First-principles data

Task: estimate the rVV10 result for hexagonal FeSe4Ta in No. 187 (nonmagnetic calculation).
Answer: near-Fermi-level density of states (DOS, window half-width ≈ 0.4 eV) 0.851 states/eV per atom and ΔE relative to the FM-initialized calculation 179.1 meV per Fe atom

Q: What does DFT-LDA give for Mn2Au in Cmcm?
A: The near-Fermi-level density of states (DOS, window half-width ≈ 0.4 eV) is 1.270 states/eV per atom and the maximum site-projected spin moment is 2.746 μB.
Experiment gives Mn2Au (tetragonal I4/mmm) an ordered moment of 4 μB (for Mn, neutron powder diffraction).